CuGaBr₄ (I4̄, tetragonal) by HSE => formation enthalpy -0.89 eV/atom
V7Rh (I4/mmm) by SevenNet-0 (machine-learned potential) => formation enthalpy -0.16 eV/atom
ZrCuGe (I4/mmm) by r²SCAN => formation enthalpy -0.65 eV/atom
KMo₃Te₃ (P6₃/m, hexagonal) by r2SCAN+SOC => formation enthalpy -0.59 eV/atom
Zr2IClBr4 (Amm2) by rev-vdW-DF2 => formation enthalpy -1.64 eV/atom
V₂Al₃ (Cmcm, orthorhombic) by DFT-LDA (remark: doubtful: it includes the strain energy of another functional's geometry) => formation enthalpy -0.09 eV/atom
Sr₂Cu₂CoO₂Se₂ (I4/mmm, tetragonal) by GGA-PBEsol => formation enthalpy -1.33 eV/atom
Ba2SiSe5 (Cm) by r²SCAN => formation enthalpy -1.41 eV/atom
Sr2Ni3Pd3Sn (P1) by PET-OMat-S (machine-learned potential) => formation enthalpy -0.30 eV/atom
Ti₃V₂Mo (Cmmm, orthorhombic) by HSE (remark: not the ground state; doubtful) => formation enthalpy 0.09 eV/atom
LiSnBr₃ (P2₁/m, monoclinic) by HSE => formation enthalpy -1.19 eV/atom
TeO2 (Pmc21) by MACE-MPA-0+D3(BJ) (machine-learned potential) (remark: doubtful: it relaxed to a cell whose proportions differ from the given one's by over 8%) => formation enthalpy -1.21 eV/atom [lab value: TeO2 (P41212): formation enthalpy = -77.69 kcal/mol (298 K)]
Pd2CuIn (I4/mmm) by PET-OMat-S (machine-learned potential) => formation enthalpy -0.41 eV/atom
super-Cmcm indium antimonide by DFT-LDA (remark: doubtful: it includes the strain energy of another functional's geometry) => formation enthalpy -0.02 eV/atom [lab value: InSb (F-43m): formation enthalpy = -30.5 kJ/mol, or -0.158 eV/atom]
Sr₂ZnP₂ (Ibam, orthorhombic) by MACE-MPA-0 (machine-learned potential) => formation enthalpy -0.94 eV/atom
ordered In₀.₄Al₀.₆P₀.₂As₀.₈ (Cm, monoclinic) by r²SCAN => formation enthalpy -0.54 eV/atom
ZrSnS₃Se (Cm, monoclinic) by r2SCAN+D3(BJ) => formation enthalpy -1.11 eV/atom
Sc3InAl4N8 (Pm) by HSE => formation enthalpy -1.35 eV/atom
YIrPtSi₂ (P4/nmm, tetragonal) by optB88-vdW (remark: doubtful: it includes the strain energy of another functional's geometry) => formation enthalpy -1.04 eV/atom
Ti₂MoC₃ (Pnma, orthorhombic) by r²SCAN => formation enthalpy -0.75 eV/atom
LaRhGa4Ge2 (P4/mmm) by GGA-PBEsol => formation enthalpy -0.54 eV/atom
TaMo7 (R-3m) by GGA-PBEsol => formation enthalpy -0.07 eV/atom
CrRu₂ (Pnma, orthorhombic) by HSE (remark: doubtful: it includes the strain energy of another functional's geometry) => formation enthalpy 0.43 eV/atom
La2PtAl6Si4 (R-3m) by r2SCAN+SOC (remark: doubtful: it includes the strain energy of another functional's geometry) => formation enthalpy -0.61 eV/atom
Ti3ZnN (P63/mmc) by PET-OMAD-S (machine-learned potential) => formation enthalpy -0.89 eV/atom
Nb₂IrS₆ (C2/m, monoclinic) by PET-OMat-S (machine-learned potential) (remark: doubtful: it includes the strain energy of another functional's geometry) => formation enthalpy -0.75 eV/atom
LaBiAl₂O₆ (Imm2, orthorhombic) by HSE => formation enthalpy -2.76 eV/atom
Sc2Cu4Al5Ga (Cmmm) by mBEEF (remark: doubtful: it includes the strain energy of another functional's geometry) => formation enthalpy -0.41 eV/atom
ordered W₀.₆Mo₀.₄SSe (Cm, monoclinic), 2D form, layer count 1 by rVV10 => formation enthalpy -0.63 eV/atom
In4GaP5 (I-4) by HSE => formation enthalpy -0.36 eV/atom
Mo₇CrN₈ (P3m1, trigonal) by r²SCAN => formation enthalpy -0.50 eV/atom
HfZrTaTe₆ (Cm, monoclinic) by r2SCAN+rVV10 => formation enthalpy -0.79 eV/atom